Computed values

Task: estimate the HSE06@PBE result for F5OSn2 (C2/m, monoclinic).
Answer: calculated minimum direct energy gap 3.569 eV

Task: estimate the HSE06@PBE result for hexagonal SZn (ε_biax = -1% in the (0001) plane).
Answer: calculated minimum direct energy gap 3.235 eV
When unstrained SZn (2H, P63mc) is measured, the band gap is 3.91 eV (2 K, gap at Gamma).

Task: estimate the WC result for CdO4Sc2 (Fd-3m, cubic).
Answer: calculated minimum direct energy gap 2.651 eV

Q: What does WC give for orthorhombic perovskite LaO3Sc?
A: The calculated minimum direct energy gap is 3.931 eV.
Measurements on LaO3Sc (Pnma) find a band gap of 6.0 eV (onset of optical conductivity).

Task: estimate the PBE result for Br2Li4Se2Sr (P4/mmm, tetragonal).
Answer: calculated minimum direct energy gap 2.670 eV

Q: What does PBE give for Cl6CsGeNa (F-43m, cubic)?
A: The calculated minimum direct energy gap is 1.568 eV.

Task: estimate the HSE03 result for ordered Sc0.5Al0.5N (P3m1, trigonal).
Answer: calculated minimum direct energy gap 4.237 eV

Q: What does HSE06 give for tetragonal BaO3Ti?
A: The calculated minimum direct energy gap is 3.805 eV.
In the lab, it shows a smallest direct gap of 3.13 eV (tetragonal, single crystal, 298 K, from k^2 extrapolation, optical absorption edge).

Q: What does HSE06 give for GeSi11 (P3m1) (on the lattice of SnSi11)?
A: The calculated minimum direct energy gap is 1.975 eV.

Q: What does LDA give for NaBa4Bi3O (I4/mcm) (+3% uniaxial strain along [001], other dimensions held)?
A: The calculated minimum direct energy gap is 0.522 eV.

Task: estimate the GW (G₀W₀@PBE) result for ordered RbCl0.5Br0.5 (P4/mmm, tetragonal) (ε_biax = -1.5% in the (001) plane).
Answer: calculated minimum direct energy gap 6.586 eV

Q: What does PBE0 give for BaCaHf2O6 (P4/mmm) (at 3 GPa)?
A: The calculated minimum direct energy gap is 5.968 eV.

Q: What does PBE0 give for B5P3As2 (R3m)?
A: The calculated minimum direct energy gap is 4.200 eV.

Q: What does HSE06@PBE give for ordered AlP0.5As0.5 (P3m1, trigonal) (ε_biax = +0.75% in the (0001) plane)?
A: The calculated minimum direct energy gap is 2.904 eV.

Q: What does HSE06@PBE give for AlN (Fm-3m)?
A: The calculated minimum direct energy gap is 7.068 eV.
In the lab, AlN (F-43m) shows a smallest direct gap of 5.93 eV (film, spectroscopic ellipsometry).

Task: estimate the PBEsol result for baddeleyite-type HfO2.
Answer: calculated minimum direct energy gap 4.038 eV
Experiment gives it a smallest direct gap of 5.61 eV (monoclinic, powder, 300 K, diffuse reflectance).

Q: What does r²SCAN give for a 2D sheet of FK?
A: The calculated minimum direct energy gap is 5.934 eV.

Task: estimate the HSE06 result for C2SiTi (P3m1, trigonal) (+1.6% equibiaxial strain in (11-20), other strain components zero).
Answer: calculated minimum direct energy gap 1.722 eV

Q: What does PBE0@PBE give for As2Ga3P (P3m1, trigonal) (+1.5% equibiaxial strain in (0001), other strain components zero)?
A: The calculated minimum direct energy gap is 1.662 eV.

Task: estimate the LDA result for CO8Sn3 (C2, monoclinic).
Answer: calculated minimum direct energy gap 1.739 eV

Task: estimate the GW (G₀W₀@PBEsol) result for B1 MgO (ε_biax = -1.2% in the (001) plane).
Answer: calculated minimum direct energy gap 7.071 eV
Measurements on unstrained MgO (Fm-3m) find a band gap of 7.8 eV.

Task: estimate the HSE06@PBE result for HfO8Si2Sn (I-4m2, tetragonal) (+3% shear deformation between [100] and [001]).
Answer: calculated minimum direct energy gap 4.400 eV

Task: estimate the HSE06@PBE result for Ba2ClP (R-3m, rhombohedral) (uniaxial strain ε = +1.5% along [1-100]).
Answer: calculated minimum direct energy gap 1.674 eV

Q: What does HSE06@PBE give for ordered Ga0.75Al0.25P (P-4m2, tetragonal) (with the lattice vectors of Ga3AlAs4)?
A: The calculated minimum direct energy gap is 1.599 eV.